Crystal; Symmetry; System; experiment; Functional; Result
ε-Bi2O3; Pccn; +2% uniaxial strain along [100]; unstrained Bi2O3 (β, tetragonal, P-421c): band gap 2.58 eV; r2SCAN; calculated Eg (direct) 2.635 eV
PtAu5; P2/m; -; -; MACE-MPA-0 (machine-learned potential); ΔEf 0.02 eV per atom
HfIrAg; Cmcm; on the lattice of HfIrCu; -; r2SCAN+rVV10; density of states within about 0.2 eV of the Fermi energy 0.372 states/eV per atom
Pt5Cu; P-62m; -; -; SevenNet-l3i5 (machine-learned potential); ΔEf -0.01 eV per atom
GdY3Ga4O12; Pm; -; -; r2SCAN; magnetic moment 0.35 μ_B/atom
Ir6GaAl5; Cmmm; -; -; PBEsol; volume per atom 13.4 Å³/atom
FeAu; R-3m; no spin; -; OFR2; "density of states within about 0.4 eV of the Fermi energy 2.078 states/eV per atom; energy relative to the ferromagnetically initialized state 929.6 meV per Fe atom"
La6GeTe3S2; C2/m; +2.4% uniaxial strain along [010]; -; r2SCAN+SOC; calculated electronic band gap 0.00 eV
ZrPtNi3Pd; Cm; Cm order with 42% unlike pairs; -; LDA; density of states within about 0.4 eV of the Fermi energy 1.089 states/eV per atom
TlCdCrBr6; P312; on the lattice of TlCdCrCl6; -; PBEsol; "largest atomic spin magnetic moment 2.852 μ_B; magnetocrystalline anisotropy K per atom (K > 0 for an easy axis) -0.013 meV atom⁻¹; MAE per unit volume (positive for easy-axis anisotropy) -0.078 MJ/m³; orbital magnetic moment of the most magnetic element 0.018 μ_B"
Y3CoTe; P21/m; +1.5% shear strain between [010] and [100]; -; r2SCAN+rVV10; calculated electronic band gap 0.00 eV
V2C; P-3m1; -; V2C (Pbcn): volume 10.99 Å³/atom (diffraction); PBEsol; volume per atom 10.7 Å³/atom